First-principles data

Compound & Space group & Case & Theory & Theoretical band gap [eV] & observed \\
\hline
Bi$_{3}$SbSe$_{6}$ & - & free-standing 2D crystal & DFT (PBEsol) & 0.66 & - \\
Cs2NaAlCl6 & Fm-3m, cubic & - & DFT (PBEsol) & 4.08 & - \\
Cd$_{3}$SeTe$_{2}$ & P3m1 & at 4.5 GPa & SCAN & 0.75 & - \\
NaBiZr$_{2}$O$_{6}$ & P4/mmm & - & mBJ & 3.25 & - \\
BiSbS$_{3}$ & - & free-standing 2D crystal & DFT (PBEsol) & 0.57 & - \\
SrAg4AsSb & R3m & -2.4% uniaxial strain along [0001], other dimensions held & r²SCAN+rVV10 & 0.00 & - \\
Sc$_{5}$InN$_{6}$ & P2/m & +2.4% biaxial strain in the (001) plane & r2SCAN meta-GGA & 0.81 & - \\
2H-CuGaO$_{2}$ & - & - & revPBE & 0.98 & CuGaO2 (phase not stated): optical gap 3.6 eV (direct absorption edge, at F and L points) \\
h-BN & - & +1.6% uniaxial strain along [1-100] & GW (G0W0@PBE) & 4.99 & unstrained BN (hexagonal, P63/mmc): band gap 5.96 eV (quasi-direct) \\
TaNbN2 & Amm2 & - & DFT (PBE) & 0.00 & - \\
K$_{6}$TaNbO$_{16}$ & C2 & - & DFT-LDA & 2.80 & - \\
In$_{2}$O$_{3}$ & C2/m & - & GLLB-SC & 2.67 & In2O3 (Ia-3): band gap 2.6 eV \\
ordered AlP$_{0.5}$Sb$_{0.5}$ & P3m1 & -1% uniaxial strain along [11-20] & SCAN & 0.59 & - \\
NbMoS$_{2}$Se$_{2}$ & P$\bar{6}$m2 & - & r²SCAN+rVV10 & 0.00 & - \\
alpha-HgS & - & -3% biaxial strain in the (0001) plane, other dimensions held & revPBE+D3(BJ) & 0.75 & unstrained HgS (P3121): band gap 2.0 eV (red form) \\
NaLiTa$_{2}$O$_{4}$ & P$\bar{3}$m1 & - & HSE06@PBE & 2.41 & - \\
LiReSbBi & I4/mmm & - & DFT (PBE) & 0.00 & - \\
Ni3P & Pm-3m & - & DFT (PBEsol) & 0.00 & Ni3P (I-4): band gap 0 eV (a metal, no gap) \\
ScPbSe$_{2}$I & I$\bar{4}$m2 & on the lattice of ScSnSe2I & DFT (PBEsol) & 0.91 & - \\
CdZnSSe & Pmm2 & at 0.5 GPa & GW (G0W0@PBE) & 1.84 & Cd0.5Zn0.5S0.5Se0.5 (wurtzite, P63mc): band gap 2.45 eV (film, 300 K, optical transmission) \\
ordered Ge$_{0.5}$Si$_{0.5}$O$_{2}$ & Cmmm & - & HSE06@PBE & 5.05 & - \\
orthorhombic CsPbCl$_{3}$ & Pnma & on the lattice of CsPbBr3 & PBE0@PBE & 4.92 & - \\
Ga$_{3}$PSb$_{2}$ & I$\bar{4}$m2 & - & DFT (PBE) & 0.00 & - \\
wurtzite AlN & P63mc & -1% uniaxial strain along [11-20] & GW (G0W0@PBE) & 5.58 & unstrained AlN (2H, P63mc): band gap 6.2 eV (direct) \\